{"formula": "CsRbGeCl4", "sg": "No. 107", "case": "+2% uniaxial strain along [110]", "xc": "HSE06 hybrid DFT", "remark": "without LO-TO splitting", "highest Γ-point phonon frequency [1/cm]": 212}
{"formula": "SrCu2Te2", "sg": "I4/mmm", "xc": "DFT (PBEsol)", "ΔHf [eV/atom]": -0.6}
{"formula": "B2CSe", "sg": "I-42d", "xc": "DFT-LDA", "ΔHf [eV/atom]": 0.0}
{"formula": "La2YF3Br6", "sg": "C2/m", "xc": "r²SCAN+D3(BJ)-ATM", "static dielectric constant κ": 8}
{"formula": "chalcopyrite CdSnAs2", "sg": "I-42d", "xc": "PET-OMAD-S (machine-learned potential)", "volume [Å³/atom]": 28}
{"formula": "GaInNAs", "sg": "No. 31", "case": "-1% biaxial strain in the (001) plane", "xc": "optB88-vdW", "D(E) averaged from about 0.2 eV below to about 0.2 eV above EF [states/eV per atom]": 0.032, "energy difference ΔE with respect to the unstrained lattice [meV per atom]": 1.467, "mean in-plane stress σ∥ (positive = tensile) [GPa]": -1.155}
{"formula": "MnHgS2 (manganese mercury sulfide)", "sg": "No. 26", "xc": "r²SCAN+rVV10", "remark": "not the ground state", "net magnetic moment μ [μB/atom]": 1.2}
{"formula": "CsKCd2AsP", "sg": "No. 12", "xc": "r2SCAN meta-GGA", "harmonic mean of the directional hole effective masses [mₑ]": 0.097, "max. Γ phonon freq. (computed cell) [1/cm]": 284.2, "formation energy referenced to the P-3m1 phases of CsKCd2P2 and CsKCd2As2 [meV per atom]": 1.312}
{"formula": "LaHfTaO6 (lanthanum hafnium tantalum oxide)", "sg": "No. 102", "xc": "r2SCAN meta-GGA", "ΔHf [eV/atom]": -3.5}
{"formula": "tungsten hemiboride (W2B)", "sg": "No. 140", "case": "+1.5% biaxial strain in the (110) plane, other dimensions held", "xc": "OFR2", "computed energy gap [eV]": 0.0, "measured": "unstrained W2B (I4/mcm): band gap = 0 eV (a metal, no gap)"}
{"formula": "CuBiO2", "sg": "C2/m", "xc": "HSE06 hybrid DFT", "ΔHf [eV/atom]": -0.8}
{"formula": "molybdenum mononitride (MoN)", "sg": "No. 194", "case": "+2.4% biaxial strain in the (10-10) plane", "xc": "optB88-vdW", "D(E) averaged from about 0.2 eV below to about 0.2 eV above EF [states/eV per atom]": 0.410}
{"formula": "Sr3Al2As3P", "sg": "No. 5", "case": "+2.4% uniaxial strain along [100], other dimensions held", "xc": "PET-OMat-S (machine-learned potential)", "energy difference ΔE with respect to the unstrained lattice [meV per atom]": 3.823, "tension-positive uniaxial stress [GPa]": 1.812}
{"formula": "HfNb2Mn3 intermetallic", "sg": "No. 123", "xc": "r2SCAN meta-GGA", "D(E) averaged from about 0.2 eV below to about 0.2 eV above EF [states/eV per atom]": 0.567, "spin polarization near the Fermi level [%]": -43.88, "largest local magnetic moment (spin contribution) [μB]": 0.289}
{"formula": "RbKCdTe2 (rubidium potassium cadmium telluride)", "sg": "No. 119", "xc": "r²SCAN+D4", "volume [Å³/atom]": 39}
{"formula": "SnGe5Si2", "sg": "No. 35", "xc": "r2SCAN meta-GGA", "cell parameter a [Å]": 8.091, "b lattice parameter [Å]": 8.110, "length of lattice vector c [Å]": 5.728, "ρ [g cm⁻³]": 4.754, "nearest-neighbor distance averaged over all atoms [Å]": 2.458}
{"formula": "CaBeSi2As4", "sg": "No. 82", "xc": "PET-MAD-S 1.6 (machine-learned potential)", "volume [Å³/atom]": 23}
{"formula": "In3P2Sb", "sg": "No. 8", "xc": "PET-MAD-S 1.6+D3(BJ) (machine-learned potential)", "volume [Å³/atom]": 28}
{"formula": "tungsten(IV) telluride (WTe2)", "sg": "No. 160", "case": "+1.5% biaxial strain in the (0001) plane", "xc": "PBEsol on HSE06 bands + spin-orbit coupling", "one-third of the trace of the electron mobility tensor at room temperature [cm²/(V s)]": 189.8, "300 K electron mobility averaged within the strain plane [cm²/(V s)]": 284.6, "electron drift mobility at room temperature, perpendicular to the strain plane [cm²/(V s)]": 0.204, "isotropically averaged hole mobility (T = 300 K) [cm²/(V s)]": 430.8, "μp (∥ strained plane, avg., 300 K) [cm²/(V s)]": 639.5, "component of the hole mobility tensor normal to the strained plane at room temperature [cm²/(V s)]": 13.37}
{"formula": "MgSc2Cd intermetallic", "sg": "No. 123", "xc": "DFT (PBEsol)", "D(E) averaged from about 0.2 eV below to about 0.2 eV above EF [states/eV per atom]": 1.127, "mean Fermi speed [10⁵ m/s]": 2.282, "G_VRH [GPa]": 33.45, "Young's modulus (Voigt–Reuss–Hill average) [GPa]": 85.19, "C11 [GPa]": 121.3, "C12 [GPa]": 7.02}
{"formula": "Cu2InGaTe4 (copper indium gallium telluride)", "sg": "No. 121", "xc": "HSE06 hybrid DFT", "computed minimum direct band gap [eV]": 0.819, "harmonic mean of the directional hole effective masses [mₑ]": 0.188, "measured": "Cu2InGaTe4 (alloy, I-42d): band gap = 1.27 eV (film, optical absorption)"}
{"formula": "GeSi3", "sg": "No. 115", "case": "at 3 GPa", "xc": "DFT (PBEsol)", "relative change in volume ΔV/V0 [%]": -3.130}
{"formula": "Ga2AlTe3 (gallium aluminum telluride)", "sg": "No. 12", "case": "-2.4% uniaxial strain along [010]", "xc": "r²SCAN+D3(BJ)", "lowest Γ-point phonon frequency excluding acoustic modes (imaginary reported as negative) [1/cm]": 42.71}
{"formula": "SrSnSe2 (strontium tin selenide)", "sg": "No. 166", "xc": "WC", "computed energy gap [eV]": 0.9}
{"formula": "Ga2AlAs3 (gallium aluminum arsenide)", "sg": "No. 164", "xc": "DFT (PBEsol)", "c-axis resistivity scaling figure of merit (ρ0λ) [10⁻¹⁶ Ω m²]": 8.791}
{"formula": "Pt3Ag2Cu intermetallic", "sg": "No. 164", "case": "-1% uniaxial strain along [11-20]", "xc": "HSE06 hybrid DFT", "volume [Å³/atom]": 15}
{"formula": "Mg3Hg5S6Se2", "sg": "No. 156", "xc": "r2SCAN meta-GGA", "ρ [g cm⁻³]": 5.772, "nearest-neighbor distance averaged over all atoms [Å]": 2.530, "cell parameter a [Å]": 4.167, "length of lattice vector c [Å]": 27.29, "average of the 4 shortest interatomic distances from the Mg site [Å]": 2.517}
{"formula": "ZrAuGa intermetallic", "sg": "No. 216", "xc": "DFT (PBEsol)", "remark": "without LO-TO splitting", "highest Γ-point phonon frequency [1/cm]": 198}
{"formula": "layered hexagonal MgMoN2", "case": "at 3 GPa", "xc": "r2SCAN meta-GGA", "cell parameter a [Å]": 2.901, "length of lattice vector c [Å]": 10.48, "ρ [g cm⁻³]": 6.449, "nearest-neighbor distance averaged over all atoms [Å]": 2.120, "shortest Mo nearest-neighbour distance [Å]": 2.114, "largest Mo–ligand distance in the first coordination shell [Å]": 2.114, "measured": "MgMoN2 (P63/mmc) at ambient pressure: a = 2.911, c = 10.55 Å (powder XRD)"}
{"formula": "Cd2Zn2S3Se", "sg": "No. 6", "case": "on the lattice of Mg2Zn2S3Se", "xc": "DFT (PBEsol)", "static dielectric constant κ": 9}
{"formula": "TaNbCr4 intermetallic", "sg": "No. 119", "xc": "HSE12s", "remark": "doubtful: this method may have relaxed the cell to another structure than the given one", "D(E) averaged from about 0.4 eV below to about 0.4 eV above EF [states/eV per atom]": 0.626, "max. Γ phonon freq. (computed cell) [1/cm]": 410.9, "formation energy referenced to the Fd-3m phases of TaCr2 and NbCr2 [meV per atom]": -0.629}
{"formula": "Fr2LuAgBr6 (francium lutetium silver bromide)", "sg": "No. 225", "case": "-0.75% uniaxial strain along [110]", "xc": "r2SCAN meta-GGA", "volume [Å³/atom]": 35}